Computed values

Sr2ZnMoO6 (Fm-3m), -1% biaxial strain in the (110) plane by PBE -> volume 12.7 Å³/atom; vs experimental value: unstrained Sr2ZnMoO6 (I4/m): volume = 12.46 Å³/atom (diffraction)
cubic KTlCr2F6 (Fm-3m, no. 225), (001)-plane biaxial strain: +2% by MACE-MPA-0 (machine-learned potential) (remark: doubtful: this method may have relaxed the cell to another structure than the given one) -> volume 16.0 Å³/atom
trigonal SnGe6Pb (P3m1, no. 156) by LDA -> volume 25.5 Å³/atom
cubic BeSO4 (F-43m, no. 216) by PBE -> volume 15.0 Å³/atom; vs experimental value: BeSO4 (I-4): volume = 11.59 Å³/atom (diffraction)
orthorhombic ordered Sn0.25Ge0.5Si0.25O2 (Imm2, no. 44), under 4 GPa pressure by r2SCAN -> volume 9.5 Å³/atom
Ge3C2 (Imm2) by LDA -> volume 13.4 Å³/atom
orthorhombic ordered Hf0.75Ti0.25N (Cmmm, no. 65) by PBE -> volume 11.1 Å³/atom
Fe2SSe (P21/m) by PBE -> volume 15.4 Å³/atom
PtNiGe2 (Pmc21), +1.2% uniaxial strain along [010] by PET-OMat-S (machine-learned potential) -> volume 15.3 Å³/atom
Nb3Ti2N5 (I4/mmm) by PET-OMat-S (machine-learned potential) -> volume 10.5 Å³/atom
tetragonal Mn3ZnF8 (P-42m, no. 111), -2.4% strain applied along the [001] axis by PBEsol -> volume 11.4 Å³/atom
cubic CoPt (Pm-3m, no. 221) by AM05 -> volume 13.0 Å³/atom; vs experimental value: CoPt (P4/mmm): volume = 13.34 Å³/atom (diffraction)
monoclinic ordered Zr0.5Ti0.5Cl4 (P2, no. 3), (001)-plane biaxial strain: +1.5% by LDA -> volume 24.1 Å³/atom
monoclinic HfO2, (001)-plane biaxial strain: +2% by PET-OMat-S (machine-learned potential) -> volume 11.9 Å³/atom; vs experimental value: unstrained HfO2 (P21/c): volume = 11.53 Å³/atom (diffraction)
tetragonal BaCuRuAs2 (I-4m2, no. 119), +3% strain applied along the [001] axis by SevenNet-0 (machine-learned potential) -> volume 21.8 Å³/atom
cubic YSn3 (Fm-3m, no. 225) by r2SCAN -> volume 27.5 Å³/atom
cubic SnS (F-43m, no. 216) by LDA -> volume 31.8 Å³/atom; vs experimental value: SnS (Pnma): volume = 24.54 Å³/atom (diffraction)
trigonal FeNiO2 (P3m1, no. 156), (0001)-plane biaxial strain: -1.2% by SevenNet-0 (machine-learned potential) -> volume 10.0 Å³/atom
orthorhombic Au2AgSn (Amm2, no. 38), +1.5% strain applied along the [001] axis by MACE-MPA-0 (machine-learned potential) -> volume 19.7 Å³/atom
tetragonal ordered Hf0.25Zr0.75C (P4/mmm, no. 123), (001)-plane biaxial strain: +1% by PBEsol -> volume 12.8 Å³/atom
Sn (Pm-3m), started as Pm-3m by optB88-vdW -> volume 31.4 Å³/atom; vs experimental value: Sn (I41/amd): volume = 27.06 Å³/atom (298 K, diffraction)
orthorhombic ordered Sn0.25Ge0.75O2 (Immm, no. 71), -1.2% strain applied along the [010] axis by PET-OMAD-S (machine-learned potential) -> volume 10.0 Å³/atom
tetragonal ordered Sc0.5Al0.5N (P4/mmm, no. 123) by PBEsol -> volume 9.9 Å³/atom
hexagonal Be (P63/mmc, no. 194) by rVV10 -> volume 7.8 Å³/atom; vs experimental value: volume = 8.11 Å³/atom (diffraction)